Simulation summary

ferroelectric sodium nitrite, under biaxial strain of -0.5% in the (010) plane; MACE-MPA-0 (machine-learned potential); strain energy: 0.098 meV atom⁻¹; average in-plane stress (tensile positive): -0.223 GPa
ordered Ga0.5Al0.5As in P3m1, +1.2% [0001] uniaxial strain; revTPSS; mean atomic volume: 23.1 A^3/atom
famatinite-type In0.25Ga0.75P in I-42m, lattice fixed to that of InAl3P4; PBEsol; electron effective mass m*: 0.10 m₀
ordered AlP0.5As0.5 in P-4m2, under biaxial strain of -1% in the (001) plane; PBE+D3(BJ); mean atomic volume: 21.3 A^3/atom
alpha2-trititanium aluminide, under an applied pressure of 3 GPa; EAM (force field); mean atomic volume: 16.8 A^3/atom; vs expt.: Ti3Al (P63/mmc) at ambient pressure: volume 16.72 Å³/atom (300 K, diffraction)
RuPdSi2 in P4/mmm; r²SCAN+SOC; density of states N(E) averaged over approximately EF ± 0.2 eV: 0.391 states/eV per atom; Fermi-surface average of vF: 5.522 10⁵ m/s; VRH shear modulus G: 52.37 GPa; Hill-averaged Young's modulus: 145.0 GPa; C11: 326.1 GPa; C12: 144.7 GPa
Al2BAs3 in I-4m2, lattice fixed to that of Al2BP3; HSE06@PBE; calculated direct band gap: 1.470 eV
wurtzite ZnTe in P63mc; PET-OMAD-S (machine-learned potential); VRH shear modulus G: 23.25 GPa; Hill-averaged Young's modulus: 60.09 GPa; energy relative to zinc blende: 3.33 meV atom⁻¹; νH: 0.292; isotropic aggregate VP: 3.723 km s⁻¹; transverse elastic wave velocity in the polycrystal: 2.016 km s⁻¹; vs expt.: ZnTe (F-43m): shear modulus 23.4 GPa, Young's modulus 61.1 GPa, Poisson's ratio 0.3, longitudinal speed of sound 3.8 km/s (298 K)